Computed values

Pd3CuGa2 (P4/mmm) / HISS+SOC / calculated band gap E_g 0.0 eV
Ti3Ga (Pm-3m), (111) face, 11.5 Å film / HSE06 / calculated band gap E_g 0.0 eV
Au3Ag2Zn2 (C2/m), (001) surface, 12.6 Å film / HSE06 / calculated band gap E_g 0.0 eV
Mo2Al (P-3m1), (10-11) face, 8.8 Å film / HSE06 / calculated band gap E_g 0.0 eV
Ga5Sb2AsSe3 (Pmm2) / HSE06 / calculated band gap E_g 1.0 eV
Ca2Pd2Cu (Fdd2), (100) face, 9.6 Å film / EV93 / calculated band gap E_g 0.0 eV
Rh3NiGa2 (P-3m1), (11-20) surface, 6.3 Å film / PBEsol / calculated band gap E_g 0.0 eV
Ge9C (Imm2), (100) face, 7.7 Å film / WC (remark: doubtful: the gap is so narrow that the bands may be crossed or inverted) / calculated band gap E_g 0.0 eV
tellurium dioxide (TeO2) (Ima2), (010) face, 13.1 Å film / HISS / calculated band gap E_g 4.4 eV; vs measured: bulk TeO2 (P43212): band gap = 3.69 eV (powder, 295 K, diffuse reflectance)
Ti2Ta2Zn (Fmmm), (100) face, 6.9 Å film / r2SCAN / calculated band gap E_g 0.0 eV
Rh5AgIn4 (P4/mmm), (101) face, 12.5 Å film / HSE06 / calculated band gap E_g 0.0 eV
SiBiTe3 (P-31m), nanosheet, 2 layers / LDA / calculated band gap E_g 1.0 eV; vs measured: bulk SiBiTe3 (R-3): band gap = 0.25 eV (infrared absorption edge)
Ti2MoAu (P4/mmm), (110) surface, 9.1 Å film / HSEsol / calculated band gap E_g 0.0 eV
Li9BiSb2 (Immm), (001) face, 20.8 Å film / TASK / calculated band gap E_g 1.9 eV
SrZn2InGa (I4mm), (100) surface, 6.6 Å film / HSE06 / calculated band gap E_g 0.0 eV
Ca2VIr3 (P63/mmc) / HSE12 / calculated band gap E_g 0.0 eV